Simulation summary

We ran revPBE+D3(BJ) on ZnSiN2 (space group R-3m) (remark: doubtful: it includes the strain energy of another functional's geometry) and found that its enthalpy of formation is -0.68 eV/atom.
When a freestanding sheet of GeI2 is calculated with DFT-r2SCAN, the EA is 3.52 eV.
When In2Ga6Te2SbSe5 (space group Cm) (well-separated dopants) is calculated with r²SCAN+D4 (remark: doubtful: it includes the strain energy of another functional's geometry), the energy change ΔE on forming the pair from isolated defects is 0.496 eV.
When the (11-20) facet of VSnH (space group P-6m2) (film 8.1 angstroms in thickness) is calculated with DFT-PBEsol, the film thickness measured between the outermost atomic centers is 6.741 Å and the minimum distance between any two atoms is 1.677 Å.
When the (11-20) surface of SnGe3 (space group R3m) (6.3 Å film, hydrogen-capped) is calculated with DFT-PBEsol, the ionisation energy is 4.60 eV.
We ran DFT (LDA) on a freestanding sheet of beta-PbO (1L) and found that its enthalpy of formation is -1.17 eV/atom.
When the (010) facet of PtNiGe2 (space group Pmn2_1) (film 5.6 angstroms in thickness) is calculated with PW91, the N(E) within ~0.2 eV of E_F is 0.592 states/eV per atom.
We ran PW91 on a neutral Cu vacancy in CuCrO2 (space group C2/m) (32-atom cell, from the pure elements) (remark: doubtful: it includes the strain energy of another functional's geometry) and found that its defect formation enthalpy ΔH_f is 0.68 eV.
We ran PBE+D3(BJ) on a freestanding sheet of HfSSe (space group P3m1) (number of layers: 3) and found that its calculated direct band gap is 1.543 eV.
When the neutral O vacancy in 2H-BaCoO3 (space group P6_3/mmc) (relative to the pure elements, supercell of 30 atoms) is calculated with DFT-r2SCAN, the defect formation enthalpy ΔH_f is 2.14 eV.
We ran DFT-r2SCAN on the (010) facet of Cd2HgSTe2 (space group Imm2) (film 4.5 angstroms in thickness) and found that its surface energy per unit area is 0.20 J m-2.
Experiment gives bulk LiGaO2 (Pna21) a band gap of 5.6 eV (powder, optical band gap). When the (11-20) facet of α-LiGaO2 (film 7.3 angstroms in thickness) is calculated with HSE06@PBE, the calculated direct band gap is 4.132 eV.
When Ti3CoPd2Ge3 (space group Amm2) is calculated with DFT-PBEsol, the enthalpy of formation is -0.71 eV/atom.
When the (11-20) facet of ZnPbNP (space group P3m1) (film 7.5 angstroms in thickness) is calculated with DFT-PBEsol, the N(E) within ~0.2 eV of E_F is 0.171 states/eV per atom.
When PdCuSi2Ge2 (space group R3m) is calculated with DFT-PBE (remark: doubtful: the cell and its end members may not have kept one structure), the mixing enthalpy with respect to R-3m PdCuSi4 and R-3m PdCuGe4 is 26.03 meV per atom.
Experiment gives Si0.5Ge0.5 (alloy, amorphous) an optical gap of 1.43 eV (film, hydrogenated a-Si,Ge:H, about 50 at.% Ge, magnetron sputtered, Tauc plot). We ran HSE06@PBE on ordered Si0.5Ge0.5 (space group P-6m2) and found that its calculated electronic band gap is 0.87 eV.